Compound  Space group  System  expt.  Theory  Remark  Result
AgIn$_{2}$PSe$_{2}$  I$\bar{4}$m2  -  -  PET-MAD-S 1.6 (machine-learned potential)  -  elastic stiffness c44 23.16 GPa; polycrystalline Poisson's ratio ν (Hill average) 0.348; speed of sound (longitudinal, polycrystalline) 3.771 km/s; polycrystalline transverse sound velocity 1.823 km/s; Debye temperature from elastic constants 202.9 K
Hf$_{3}$Se$_{2}$S$_{3}$Te  P1  -  -  DFT-LDA  doubtful: it includes the strain energy of another functional's geometry  mixing energy relative to Hf$_{3}$Se$_{5}$Te and Hf$_{3}$S$_{5}$Te in the R3 structure -0.769 meV/atom
ZrTaSnS$_{6}$  P3m1  under 2 GPa  -  rVV10  without LO-TO splitting  ω$_{max}$(Γ) 359 1/cm
SrInGeH  P3m1  -  -  HSE  -  ΔE$_{f}$ -0.43 eV per atom
Hf$_{2}$TiS$_{6}$  P$\bar{3}$m1  -  -  rev-vdW-DF2  -  ΔE$_{f}$ -1.71 eV per atom
TiWV$_{2}$Ge$_{2}$  P4mm  -  -  OFR2  -  ΔE$_{f}$ -0.32 eV per atom
FePt4  I4/m  -  -  EAM (force field)  without LO-TO splitting  ω$_{max}$(Γ) 193 1/cm
Rb$_{2}$VCl$_{3}$F  Immm  -  -  PBEsol+U  not the ground state  maximum local spin moment 2.704 μB
TiHf$_{2}$NbC$_{2}$  Pm  -  -  r²SCAN  -  average Hf-site bond length (3 nearest neighbors) 2.263 angstrom
davemaoite (CaSiO$_{3}$)  Pm$\bar{3}$m  -  CaSiO3 (P-1): volume 13.26 Å³/atom (diffraction)  HSE  -  volume per atom 9.1 Å3/atom
In$_{3}$AlP$_{3}$Sb  Pmm2  -  -  SCAN  -  calculated bandgap 0.78 eV
LaPdAs  I4$_{1}$md  -  -  SCAN+rVV10  -  volume per atom 22.3 Å3/atom
YSc$_{2}$In$_{3}$  P4/mmm  -  -  GGA-PBEsol  -  volume per atom 22.9 Å3/atom
In$_{3}$GaP$_{3}$Sb  R3m  uniaxially strained by -1.5% along [1$\bar{1}$00]  -  PBE0  -  volume per atom 26.2 Å3/atom
MnAl$_{2}$Te$_{4}$  I$\bar{4}$2m  +3.38% shear deformation between [001] and [110]  -  PET-OMat-S (machine-learned potential)  -  Γ-point frequency of the computational cell's topmost phonon branch 354.6 1/cm; strain energy per atom 1.993 meV/atom; τ 0.587 GPa
Cd$_{4}$S$_{2}$SeTe  Amm2  -  -  Stillinger-Weber (force field)  -  isotropic shear modulus μ (Hill approximation) 31.13 GPa; E$_{VRH}$ 78.26 GPa; polycrystalline Poisson's ratio ν (Hill average) 0.257; speed of sound (longitudinal, polycrystalline) 4.196 km/s; polycrystalline transverse sound velocity 2.400 km/s; Debye temperature from elastic constants 262.5 K
LuGaF$_{6}$  R$\bar{3}$  -  -  GGA-PBEsol  -  volume per atom 15.6 Å3/atom
ZnHg$_{3}$S$_{3}$Se  R3m  -  -  HSE  -  calculated bandgap 0.38 eV
CsZnSbCl6  P312  -  -  r²SCAN+D3(BJ)  -  average high-frequency dielectric constant 3.016; zero-frequency electronic refractive index (directional average) 1.737; Δn (n$_{e}$ − n$_{o}$) -0.184
delta′-NbN  P6$_{3}$/mmc  uniaxially strained by +0.8% along [0001]  unstrained NbN (P63/mmc): volume 10.55 Å³/atom (diffraction)  SevenNet-l3i5 (machine-learned potential)  -  volume per atom 11.0 Å3/atom
Sc2SbSe  P4/mmm  -  -  HSEsol  -  calculated bandgap 0.00 eV
CsKAgSb  P2$_{1}$/m  -  -  WC  doubtful: it includes the strain energy of another functional's geometry  ΔE$_{f}$ -0.38 eV per atom
LuNi$_{4}$Sn  Cmmm  -  -  HSE  -  calculated bandgap 0.00 eV
AgGa$_{3}$As$_{2}$Se$_{2}$  P$\bar{4}$m2  -  -  v2-sregTM  -  effective mass of electrons 0.05 m0